PW91 predicts that zinc-blende ZnTe(110) (15.0 Å thick film) has an E_vac − E_CBM of 3.5 eV. When ZnTe (zincblende, F-43m) is measured, the electron affinity is 3.53 eV (300 K).
HSE06 gives a free-standing 2D crystal of MgP₂SnS₆ a theoretical largest eigenvalue gap in the neighborhood of the Fermi level of 2.681 eV and a theoretical HOMO-LUMO energy gap ΔE_HL of 2.681 eV.
PBE predicts that the (001) surface plane of In (indium) [Cmce] (5.1 Å thick film) (remark: doubtful: it includes the strain energy of another functional's geometry) has a γ_surf of 0.3 J/m^2. Experimentally, In (phase not stated) has a mean surface energy of 0.674 J/m² (high temperature, printed temperature unit doubtful).
PBEsol predicts that the (110) surface plane of Ta-Nb-Ru compound Ta₂NbRu₃ [P4/mmm] (6.4 Å thick film) has an electron work function of 4.6 eV.
PBEsol gives Sb on the Si site (site 3 of 3) in VSi₅C₆ [P-4m2] (doped with 20% antimony) a unit-cell edge length a of 3.169 Å, a c lattice constant of 13.60 Å, a ⟨d⟩ from the doped site to its 4 NNs of 2.122 Å and a per-atom volume change ΔV/V_0 of 8.108 %.
HSE06 gives orthorhombic indium monosulfide(010) (5.3 Å thick film) (remark: doubtful: the k-mesh, or the interpolation on it, may be too coarse) an electron work function of 4.7 eV.
r²SCAN predicts that AlF₃ (aluminum trifluoride) [Pm-3m] has an electron effective mass m* of 0.57 m₀.
PBEsol predicts that SnTiZrSiO₈ [I-4m2] (remark: doubtful) has an electron effective mass m* of 2.57 m₀.
LDA predicts that the (001) surface plane of Ti-Ga-Al compound Ti₃GaAl₂ [P2/m] (6.9 Å thick film) (remark: doubtful: it includes the strain energy of another functional's geometry) has a γ_surf of 2.0 J/m^2.
PBEsol gives the (001) surface plane of TiO₂ (titania) [Pnma] (4.5 Å thick film) an ionisation energy of 6.4 eV. Measurements on TiO2 (P42/mnm) find an ionisation energy of 7.36 eV (single crystal, (001) face, photoelectron spectroscopy).
BLYP gives GaAl₂In₃Cu₆O₁₂ [P-31m] an average volume per atom of 13 Å³ per atom.
PBE gives Zr₂HfCN₂ [Fmm2] (remark: doubtful: the k-mesh, or the interpolation on it, may be too coarse) an electronic density of states near the Fermi level (within about 0.4 eV) of 0.245 states/eV per atom.
PBE gives W on the Hf site in hafnium zirconium carbide HfZrC [Pmn2₁] (1 in every 8 substituted) (remark: doubtful: it includes the strain energy of another functional's geometry) a substitution energy E_sub of 0.7 eV.
LDA gives Co₂GeSi(001) [P2₁] (8.9 Å thick film) an average nearest-neighbor distance of 2.256 Å, a z_max − z_min of the slab's atomic positions of 8.238 Å and a minimum atomic pair distance r_min of 2.183 Å.
vdW-DF-C09 predicts that the Ag-Cu-Al compound AgCu₂Al₂ [R3m] has an electronic density of states near the Fermi level (within about 0.4 eV) of 0.315 states/eV per atom.
PBE predicts that the (001) surface plane of Na₃AsS₄ (sodium thioarsenate) [P-42₁c] (18.0 Å thick film) has a γ_surf of 0.2 J/m^2.
PBE+D3 gives vacancy-ordered double perovskite cesium hexachlorostannate(IV) an average volume per atom of 34 Å³ per atom. Experiment gives it a volume of 30.77 Å³/atom (diffraction).
AM05 predicts that the lanthanum yttrium scandium oxide La₂YScO₆ [R3] has an electron effective mass m* of 1.41 m₀.
PBEsol+D3(BJ) gives the (010) surface plane of SiO₂ (silicon dioxide) [Cc] (12.8 Å thick film) (remark: doubtful: it includes the strain energy of another functional's geometry) a γ_surf of 1.9 J/m^2. In experiments on SiO2 (amorphous, fused silica), the mean surface energy is 0.3 J/m² (approximate, solid-vapour).
PBE predicts that ZrHfGe₂O₈ [I-4] has a unit-cell edge length a of 4.911 Å and a c lattice constant of 10.65 Å.
PBE+D3(BJ) predicts that a sheet of NiPS3 [C2/m] (1 layer) (remark: not the ground state) has a cleaving energy of 0.4 J/m^2.
PW91 gives the (100) surface of TaNiAl2 [I-4m2] (5.7 Å film) (remark: doubtful: it includes the strain energy of another functional's geometry) a γ_surf of 1.9 J/m^2.
rVV10 gives Sb substituting for Te (site 2 of 4) in TaW3Se4Te4 [P3m1] (1 in 12) an electronic density of states near the Fermi level (within about 0.4 eV) of 0.428 states/eV per atom.
r²SCAN predicts that Hg₃CdSeTe₃ [Cm] has an average volume per atom of 34 Å³ per atom.